Simulation summary

Calculations on ZrTi2RuN4 (R3m, No. 160) with PET-OMAD-S (machine-learned potential) yield a shear modulus (Hill average) of 141.3 GPa, a Young's modulus (Hill average) of 358.9 GPa, an elastic constant C11 of 482.2 GPa, an elastic constant C12 of 163.3 GPa, an elastic constant C13 of 192.6 GPa and an elastic constant C33 of 315.8 GPa. With GGA-PBEsol, we obtain for Pd2ZnAl (P4/mmm, No. 123) (lattice fixed to that of Pd2AuAl) a resistivity at 300 K of 12.2 μΩ cm. With rev-vdW-DF2, we obtain for MoWFe6Si4 (I4/mmm, No. 139) a density of states within about 0.4 eV of the Fermi level of 0.616 states/eV per atom and an energy of mixing from WFe3Si2 and MoFe3Si2 in the P4/mmm structure of -0.152 meV/atom. With GGA-PBEsol, we obtain for SrP2O6 (C2/m) (remark: without LO-TO splitting) a top optical phonon of 1008 cm⁻¹. With HSE, we obtain for MoSSe (Pnma, No. 62) (lattice fixed to that of ZrSSe) a calculated band gap of 0.00 eV. In experiments on MoSSe (P3m1), the optical gap is 1.68 eV (film, 1 layer, photoluminescence). Calculations on TaNb6VSe4 (I4mm, No. 107) with HSE06+D3(BJ) yield a calculated band gap of 0.00 eV. Calculations on VNb4 (R-3m) with HSEsol+SOC yield a density of states within about 0.2 eV of the Fermi level of 1.265 states/eV per atom. Calculations on Mg2ScPb (P4/mmm, No. 123) with PET-OMAD-S (machine-learned potential) yield a bulk modulus of 45 GPa. Calculations on Ba2ZrSnO6 (Fm-3m, No. 225) with r²SCAN yield a calculated band gap of 4.79 eV. In experiments on BaZr0.5Sn0.5O3 (alloy, Pm-3m), the band gap is 4.2 eV (UV-vis diffuse reflectance at room temperature). Calculations on Au5Ag (P4/mmm, No. 123) with r²SCAN (remark: without LO-TO splitting) yield a top optical phonon of 149 cm⁻¹. Calculations on InAlN2 (P3m1) (+1% uniaxial strain along [0001]) with GGA-PBEsol yield a lattice constant a of 3.299 Å, a lattice constant c of 5.503 Å, a density of 5.436 g/cm³, a mean distance to the nearest neighbour of 1.958 Å, a shortest distance from Al to its first shell of neighbours of 1.874 Å and a longest distance from Al to its first shell of neighbours of 1.985 Å. With rSCAN, we obtain for BaSr3S4 (P4/mmm, No. 123) a volume of 29.0 Å³ per atom. With HSE, we obtain for chalcopyrite-type CuPN2 ([110] axis strained uniaxially by +1.5%) a calculated smallest direct gap of 3.692 eV. Calculations on Zr5C2N3 (P-6m2, No. 187) with HSE yield an energy of formation of -0.96 eV per atom. Calculations on LiTiRuAs (F-43m, No. 216) with M08-SO yield a calculated band gap of 4.08 eV. Calculations on NbWMoS6 (Cm, No. 8) with GFN1-xTB (tight binding) yield a volume of 16.7 Å³ per atom. Calculations on MgPd5 (Cmmm, No. 65) with MS2 yield a density of states within about 0.2 eV of the Fermi level of 0.963 states/eV per atom. Calculations on RuPtAl2 (P4/mmm, No. 123) with PBEsol+DMFT yield a calculated band gap of 0.00 eV. With optB88-vdW, we obtain for ScTaAl4 (F-43m, No. 216) a calculated band gap of 0.00 eV. Calculations on Ba2H3Br (P-3m1, No. 164) with r²SCAN yield a lattice constant a of 4.457 Å, a lattice constant c of 7.623 Å, a density of 4.528 g/cm³, a mean distance to the nearest neighbour of 2.777 Å, a shortest distance from Ba to its first shell of neighbours of 2.596 Å and a longest distance from Ba to its first shell of neighbours of 2.978 Å. When it is measured, a = 4.449, c = 7.545 Å (diffraction). Calculations on CoCu5 (P4/mmm, No. 123) ([001] axis strained uniaxially by +0.75%) with r²SCAN yield a lattice constant a of 2.482 Å, a lattice constant c of 11.09 Å, a density of 9.150 g/cm³, a mean distance to the nearest neighbour of 2.482 Å, a shortest distance from Co to its first shell of neighbours of 2.482 Å and a longest distance from Co to its first shell of neighbours of 2.556 Å. Calculations on K4Na2Li2Te3Se (Fmm2, No. 42) with r2SCAN+D4 yield a calculated band gap of 2.79 eV. With GGA-PBEsol, we obtain for PtCo2NiGe2 (Pmm2, No. 25) a volume of 12.7 Å³ per atom. Calculations on Cu3Ni3Sn2 (Fmmm, No. 69) ((100) plane strained biaxially by +3%) with PET-OMat-S (machine-learned potential) (remark: without LO-TO splitting) yield a top optical phonon of 238 cm⁻¹.